First-principles data

compound, space group, case, functional, remark, result, lab value
C₂Nb₃W, Cm, uniaxial [001] strain of +1%, PBEsol, -, density of states N(E) averaged over approximately EF ± 0.2 eV 0.386 states/eV per atom; strain energy 1.530 meV atom⁻¹; tension-positive uniaxial stress 3.904 GPa, -
AlIn₂O₆Sc, Cm, -, MACE-MPA-0 (machine-learned potential), doubtful: it relaxed to a cell whose proportions differ from the given one's by over 8%, E_form -2.45 eV per atom, -
C₂TaZr, P4/mmm, -, PBE, -, density of states N(E) averaged over approximately EF ± 0.2 eV 0.289 states/eV per atom; Fermi-surface average of vF 7.491 10⁵ m/s, -
ordered Bi₂Se₀.₅Te₂.₅, R-3m, -, rev-vdW-DF2, -, V/N 33.8 Å³ per atom, -
wurtzite SeZn, -, -1% isotropic strain within the (0001) plane, HSE06@PBE, -, calculated electronic band gap 2.17 eV, "unstrained SeZn (wurtzite, P63mc): band gap 2.8 eV (300 K, direct)"
CaO₂Zn, R3m, -, PBEsol, -, D_calc 3.944 g/cm^3; average nearest-neighbor distance 2.028 angstrom; length of lattice vector a 3.447 angstrom; cell length c 16.87 angstrom; average of the 4 shortest interatomic distances from the Ca site 2.182 angstrom, -
ordered Cd₀.₅Hg₀.₅S, P3m1, -, revPBE, -, calculated electronic band gap 0.33 eV, -
chalcopyrite AgGaSe₂, -, -, PBE0@PBE, -, calculated electronic band gap 1.90 eV, "band gap 1.8 eV (powder, optical band gap)"
ordered Mg₀.₅Cd₀.₅Se, R3m, -, PBE, -, D_calc 4.338 g/cm^3; average nearest-neighbor distance 2.617 angstrom; length of lattice vector a 4.310 angstrom; cell length c 21.04 angstrom; average of the 4 shortest interatomic distances from the Cd site 2.666 angstrom, -
ordered Sr₃Sn₀.₅Ge₀.₅O, Imm2, -, PBEsol, -, E_form -1.53 eV per atom, -
In2Ga2P3As, R3m, -, HSE06, -, calculated electronic band gap 1.03 eV, -
AgLaO₃, R-3c, relaxed from R3c, r²SCAN, -, V/N 13.5 Å³ per atom, -